We ran r2SCAN+SOC on a (11-20)-oriented La<sub>4</sub>Zn<sub>3</sub>Ga surface [R-3m] (13.1 Å thick film) and found that its average DOS within approximately ±0.2 eV of the Fermi level is 0.896 states/eV per atom.
We ran HSE06 hybrid DFT on Sb substituting for P in Zn2PN3 [Cmc21] (12.5% Sb) and found that its calculated maximum bandgap in the neighbourhood of the Fermi energy is 3.594 eV and its calculated electronic gap between occupied and empty levels is 3.594 eV. As measured, undoped Zn2PN3 (Cmc21) has a band gap of 3.7 eV (powder, diffuse reflectance).
We ran mBEEF on Ag substituting for Mg in MgLaSn [P63/mmc] (1 in 12) and found that its average DOS within approximately ±0.4 eV of the Fermi level is 0.524 states/eV per atom.
When Ir2AuSi2 [I4/mmm] is calculated with OFR2, the average DOS within approximately ±0.4 eV of the Fermi level is 0.202 states/eV per atom.
We ran r2SCAN meta-GGA on a (110)-oriented CrNiN<sub>2</sub> surface [I-42d] (4.5 Å thick film) (remark: doubtful) and found that its vacuum work function is 4.9 eV.
When a neutral Vac<sub>Mo</sub> center in VMoC [P3m1] (27-site supercell, all Δμ = 0 relative to the elemental phases) is calculated with DFT (PBEsol), the defect formation enthalpy ΔH<sub>f</sub> is 3.9 eV.
We ran DFT-LDA on KGeF3 [P21/m] (remark: doubtful) and found that its average electron effective mass is 1.34 m_0.
We ran vdW-DF3-opt1 on an Y<sub>W</sub> center in hexagonal WN [P-6m2] (1 out of 18) (remark: doubtful: it includes the strain energy of another functional's geometry) and found that its substitutional energy is -2.9 eV.
When a neutral Ta<sub>As</sub> center (next to 1 As, 1 Mo, 2 Ta and 1 W) in TaW<sub>2</sub>MoAs<sub>6</sub> [Cm] (periodic cell with 30 atoms) is calculated with r2SCAN meta-GGA, the mean outward relaxation of the nearest neighbours around the defect is -0.021 angstrom and the largest host-atom relaxation distance is 0.173 angstrom.
When an Al<sub>B</sub> center in IrB [P6<sub>3</sub>/mmc] (1 out of 16) is calculated with vdW-DF2 (remark: doubtful: it includes the strain energy of another functional's geometry), the substitutional energy is 0.1 eV.
We ran DFT (PBEsol) on VMo<sub>3</sub>Ga<sub>2</sub>C<sub>2</sub> [P3m1] and found that its average DOS within approximately ±0.2 eV of the Fermi level is 0.662 states/eV per atom, its isotropic shear modulus μ (Hill approximation) is 109.9 GPa, its VRH Young's modulus is 278.2 GPa, its single-crystal elastic constant C11 is 313.5 GPa, its single-crystal elastic constant C12 is 93.60 GPa and its single-crystal elastic constant C13 is 166.7 GPa.
When a (101)-oriented BaCaZn surface [P4/nmm] (11.1 Å thick film) is calculated with r2SCAN meta-GGA, the vacuum work function is 2.8 eV.